When WMoSe4 (Pmma) is calculated with HSE06, the theoretical min. direct gap is 1.60 eV. Experiment gives WMoSe4 (alloy, P63/mmc) a smallest direct gap of 1.6 eV (80 K, reflectance).

We ran HSE06 on Lu2 O7 Sn2 (Fd-3m) and found that its theoretical min. direct gap is 4.46 eV, its density ρ is 8.50 g/cm3 and its E_compound − E_competing phases is -21 meV per atom.

When PbThMo10Re2Se4S12 (P-1) is calculated with HSE06, the theoretical min. direct gap is 1.60 eV.

We ran r2SCANh on P2 Zn1 (P41212) and found that its theoretical min. direct gap is 2.27 eV, its density ρ is 3.58 g/cm3 and its E_compound − E_competing phases is -122 meV per atom. Experiment gives it a smallest direct gap of 2.46 eV (at an unstated temperature) and a density of 3.51 g/cm³ (tetragonal).

We ran HSE06 on Br7 Ge2 Rb3 (P21/c) and found that its theoretical min. direct gap is 3.69 eV and its theoretical E_g^SOC is 3.59 eV.

We ran HSE06 on orthorhombic CaBi4Ti4O15 and found that its theoretical min. direct gap is 4.08 eV, its theoretical E_g^SOC is 3.59 eV, its density ρ is 7.17 g/cm3 and its E_compound − E_competing phases is 1 meV per atom. Experiment gives CaBi4Ti4O15 (Cmc21) a band gap of 3.36 eV.

When Mg1 S2 (Pnnm) is calculated with HSE06, the theoretical min. direct gap is 3.06 eV.

We ran HSE06 on Ge5Sb2Te8 (P-3m1) and found that its theoretical min. direct gap is 0.51 eV.

When ordered SiAs0.5P0.5 (P-6m2) is calculated with HSE06, the theoretical min. direct gap is 2.22 eV.

We ran HSE06 on Li1 Mn1 N2 (I-42d) and found that its theoretical min. direct gap is 0.28 eV.

We ran HSE06 on Pb1 S3 Se1 Sr3 (P4/mmm) and found that its theoretical min. direct gap is 1.61 eV.

When Ga2 O4 Sr1 (P21) is calculated with HSE06, the theoretical min. direct gap is 4.81 eV.